Simulation summary

RbAgSc2S4 (space group P-6m2) by r²SCAN → mean electronic relative permittivity 6.152, long-wavelength refractive index (mean over directions) 2.480, birefringence (extraordinary less ordinary index) -0.261
V5Ga (space group Cmmm), on the lattice of V5Si by PET-OMat-S (machine-learned potential) → lowest optical phonon at the zone centre (negative if imaginary) 141.5 cm⁻¹
Ba2CaB2Se4S2 (space group P-1) by GGA-PBEsol → static dielectric constant 13.3
ZrTiZn (space group P4/mmm) by HSE → elastic constant C33 140.8 GPa, elastic constant C44 111.2 GPa, Poisson's ratio (Hill average) 0.282, longitudinal speed of sound in a polycrystal 5.491 km/s, transverse speed of sound in a polycrystal 3.023 km/s, elastic Debye temperature 380.2 K
SrLaAg2Si2 (space group P-3m1) by r²SCAN → formation energy -0.51 eV per atom
chalcopyrite CuGaS2, -1.5% biaxial strain in the (001) plane by HSE → computed smallest direct gap 2.206 eV, energy relative to the unstrained cell 2.640 meV/atom, mean in-plane stress, positive in tension -1.516 GPa [observed: unstrained CuGaS2 (chalcopyrite, I-42d): band gap 2.4 eV]
alpha-Ti (space group P63/mmc) by GGA-PBEsol → resistivity times mean free path, ρλ (in the basal plane) 12.32 10⁻¹⁶ Ω m², resistivity times mean free path, ρλ (along c) 9.651 10⁻¹⁶ Ω m²
Ta3Co (space group P4/mmm) by PET-OMat-S (machine-learned potential) → bulk modulus 198 GPa
Ba3GeO (space group Pm-3m) by GGA-PBEsol → volume 29.9 Å³ per atom
HgZnSSe (space group R3m), -1% biaxial strain in the (0001) plane by r²SCAN (remark: without LO-TO splitting) → highest zone-center phonon frequency 297 cm⁻¹
Ir2Cu2Pt (space group C2/m) by PET-OMat-S (machine-learned potential) → shear modulus (Hill average) 100.2 GPa, Young's modulus (Hill average) 261.9 GPa, Poisson's ratio (Hill average) 0.307, longitudinal speed of sound in a polycrystal 4.610 km/s, transverse speed of sound in a polycrystal 2.433 km/s, elastic Debye temperature 337.1 K
KTaF6 (space group P42/mcm) by GGA-PBEsol → formation energy -3.27 eV per atom
BeIn2SnAs2P2 (space group C2), at 2 GPa by WC → computed band gap 0.60 eV
TlNaAg2Se2 (space group P-3m1) by SCAN (remark: doubtful: the gap is so narrow that the bands may be crossed or inverted) → computed band gap 0.09 eV
MgGeAsP (space group I212121) by r²SCAN → hole mass (harmonic mean over directions) 0.258 m_e, shear modulus (Hill average) 32.40 GPa, Young's modulus (Hill average) 83.52 GPa, highest zone-centre vibration of the computed cell 367.1 cm⁻¹, energy of mixing from MgGeP2 and MgGeAs2 in the I-42d structure 4.712 meV/atom, Poisson's ratio (Hill average) 0.289
MnRuAl (space group P4/nmm) by PET-OMat-S (machine-learned potential) (remark: without LO-TO splitting) → highest zone-center phonon frequency 363 cm⁻¹
Co2TaSi3 (space group P-4m2) by PET-OMat-S (machine-learned potential) → lowest optical phonon at the zone centre (negative if imaginary) 150.4 cm⁻¹
Mg3BN3 (space group P63/mmc), +0.75% biaxial strain in the (0001) plane by r²SCANh → computed smallest direct gap 2.421 eV, energy relative to the unstrained cell 0.968 meV/atom, mean in-plane stress, positive in tension 1.661 GPa
CsRbGeF4Br2 (space group I-4m2) by GGA-PBEsol → formation energy -2.27 eV per atom
TiBiSe2 (space group P-6m2) by TM → formation energy -0.83 eV per atom
TaZrCN (space group R3m) by HSE → density of states within about 0.2 eV of the Fermi level 0.250 states/eV per atom, mean Fermi velocity 8.706 10⁵ m/s
Pd4Au3Al (space group I4/mmm) by GGA-PBEsol → elastic constant C33 221.1 GPa, elastic constant C44 90.51 GPa, Poisson's ratio (Hill average) 0.377, longitudinal speed of sound in a polycrystal 4.226 km/s, transverse speed of sound in a polycrystal 1.878 km/s, elastic Debye temperature 254.1 K
PtTe (space group R-3m) by OFR2 → computed band gap 0.00 eV [observed: band gap 0 eV (a metal, no gap)]
CuScO2 (space group C2/m) by rigid-ion Morse (force field) → volume 12.7 Å³ per atom [observed: CuScO2 (P63/mmc): volume 12.79 Å³/atom (250 K, diffraction)]